Within B3LYP, β-brass (CuZn) (space group Pm-3m) is found to have a formation energy of -0.1 eV/atom. Experimentally, CuZn (Pm-3m) has a formation enthalpy of -23.45 kJ/mol (β′, 298 K).

TiAu2 (space group I4/mmm) was studied in HSEsol, where its spin moment of Ti equals 0.71 μB.

Within r2SCANh, strontianite (SrCO3) (space group Pnma) is found to have an isotropic shear modulus of 33.6 GPa, an isotropic Young's modulus of 86.3 GPa, an isotropic Poisson's ratio of 0.282, an elastic constant C11 of 78.2 GPa, an elastic constant C12 of 35.0 GPa and an elastic constant C13 of 45.8 GPa. Experimentally, it has a shear modulus of 31 GPa (Brillouin scattering).

cubic Mg2Si was studied in r2SCAN+D4 (remark: without LO-TO splitting), where its highest zone-center phonon frequency equals 289 cm-1. In the lab, it shows a highest zone-centre phonon of 266.9 cm⁻¹ (300 K, infrared-active TO mode).

the Y-Ga compound YGa2 (space group P6/mmm) was studied in r2SCANh, where its formation energy equals -0.8 eV/atom. In the lab, YGa2 (P6/mmm) shows a formation enthalpy of -204.3 kJ/mol (powder, high-temperature direct synthesis calorimetry).

Sr5Nb4O15 (space group P-3c1) was studied in DFT-PBE, where its lattice constant a equals 5.708 Å and its lattice constant c equals 23.205 Å. When it is measured, a = 5.666, c = 22.968 Å (293 K, diffraction).

Within r2SCAN-L, ZrGeTe4 (space group Cmc21) is found to have a lattice constant a of 4.027 Å, a lattice constant b of 16.782 Å and a lattice constant c of 11.165 Å. Experiment gives it a = 3.979, b = 15.93, c = 10.996 Å (150 K, diffraction, on the paper's own axes).

Within vdW-DF2, LiOH (space group P4/nmm) is found to have a lattice constant a of 3.557 Å and a lattice constant c of 4.470 Å. Experimentally, LiOH (P4/nmm) has a = 3.549, c = 4.334 Å (tetragonal, single crystal, single-crystal neutron diffraction).

HfAu2 (space group I4/mmm) was studied in optB88-vdW, where its net magnetic moment equals 0.0 μB/atom.

Within RPBE, L21 Ru2HfSn is found to have a lattice constant a of 6.487 Å.

GdFeO3 perovskite was studied in DFT-PBEsol (remark: without LO-TO splitting), where its highest zone-center phonon frequency equals 558 cm-1. In experiments on GdFeO3 (Pnma), the highest zone-centre phonon is 640.5 cm⁻¹ (powder, 80 K, Raman).

Within MS2, ThOS (space group P4/nmm) is found to have a formation energy of -3.1 eV/atom.

rock salt HfC was studied in revTPSS, where its elastic constant C33 equals 545 GPa, its elastic constant C44 equals 172 GPa and its elastic constant C66 equals 172 GPa. When HfC (Fm-3m) is measured, the C44 is 180 GPa.

Within rVV10, zircon-type TbVO4 (remark: 4f levels left out) is found to have a computed least direct gap of 2.80 eV.

Within rev-vdW-DF2, manganese bromide (MnBr2) (space group P-3m1) is found to have a formation energy of -0.8 eV/atom. As measured, MnBr2 (P-3m1) has a formation enthalpy of -379.4 kJ/mol, or -1.311 eV/atom (298 K).

KTA (KTiO(AsO4)) was studied in HSEsol, where its computed band gap equals 5.0 eV. Experiment gives it an optical gap of 3.22 eV (along b, polarized transmission).

rock-salt LaSe (space group Fm-3m) was studied in vdW-DF3-opt2, where its volume equals 28 Å³/atom. When it is measured, the volume is 27.82 Å³/atom (diffraction).

Within revPBE+D3, B2 YMg (space group Pm-3m) is found to have a lattice constant a of 3.733 Å. In experiments on YMg (Pm-3m), a = 3.79 Å (CsCl type, 298 K).

Within AM05, LiSrAl3N4 (space group P-1) is found to have a volume of 11 Å³/atom.

Li3N (space group P6/mmm) was studied in B3LYP, where its computed least direct gap equals 2.92 eV.

Heusler Pd2HfAl was studied in r2SCANh, where its lattice constant a equals 6.378 Å. When Pd2HfAl (Fm-3m) is measured, a = 6.373 Å (polycrystal, powder X-ray diffraction).

Within revPBE+D3, ThMn12-type TiBe12 is found to have a formation energy of -0.1 eV/atom.

Within HSEsol, rock salt NaBr is found to have a computed least direct gap of 5.31 eV. As measured, it has a band gap of 7.5 eV (rock-salt, approximate).

Within HSEsol, ZnB12O14(OH)10 (space group P21/c) is found to have a computed band gap of 7.8 eV.

CuAu-I-type MnPt was studied in r2SCANh, where its spin moment of Mn equals 4.23 μB. When MnPt (P4/mmm) is measured, the ordered moment is 4.3 μB (for Mn, atomically ordered).

Within PBE+D3, calcite CaCO3 is found to have an isotropic shear modulus of 32.6 GPa, an isotropic Young's modulus of 86.0 GPa, an isotropic Poisson's ratio of 0.318, an elastic constant C11 of 154 GPa, an elastic constant C12 of 61.9 GPa and an elastic constant C13 of 57.1 GPa. Experiment gives it a shear modulus of 32 GPa (calcite, isotropic polycrystal average), a Young's modulus of 84.3 GPa (calcite), a Poisson's ratio of 0.314 (calcite, 298 K, Hill average from measured single-crystal stiffnesses, ultrasonic pulse), a C11 of 144 GPa (calcite), a C12 of 55.78 GPa (calcite, single crystal, 300 K) and a C13 of 50.8 GPa (calcite, single crystal).

Within r2SCANh, Nb2AlC MAX phase is found to have a Debye temperature of 581 K. In the lab, Nb2AlC (P63/mmc) shows a Debye temperature of 577 K (211 MAX phase, from elastic constants).

A15 Nb3Sn (space group Pm-3n) was studied in PBE+D3, where its isotropic shear modulus equals 39.1 GPa, its isotropic Young's modulus equals 109 GPa, its isotropic Poisson's ratio equals 0.397, its elastic constant C11 equals 241 GPa, its elastic constant C12 equals 146 GPa and its elastic constant C13 equals 146 GPa. In the lab, it shows a Young's modulus of 130 GPa (A15, polycrystal, 300 K, reacted layer, about 1-2 at.% Cu, slightly Sn-poor, vibrating reed), a C11 of 253.8 GPa (single crystal, 300 K, 24.5 at.% Sn, ultrasonic) and a C12 of 112.4 GPa (single crystal, 300 K, 24.5 at.% Sn, ultrasonic).

strontium magnesium tin selenide (SrMgSnSe4) (space group Fdd2) was studied in BEEF-vdW, where its lattice constant a equals 22.303 Å, its lattice constant b equals 22.443 Å and its lattice constant c equals 13.661 Å. As measured, SrMgSnSe4 (Fdd2) has a = 21.76, b = 21.858, c = 13.406 Å (293 K, diffraction, on the paper's own axes).

Within B3LYP, ScSI (space group Pmmn) (remark: it relaxed far from the starting structure) is found to have a computed band gap of 3.3 eV.

Within BEEF-vdW, chalcopyrite CdSiAs2 is found to have a volume of 25 Å³/atom.

rhombohedral KIO3 (space group R3m) was studied in DFT-r2SCAN (remark: of the electrons alone, at long wavelengths), where its refractive index equals 1.85 and its birefringence equals 0.137. Measurements on KIO3 (triclinic, P1) find a refractive index of 1.8317 (single crystal, at 589 nm, middle principal value, 298 K).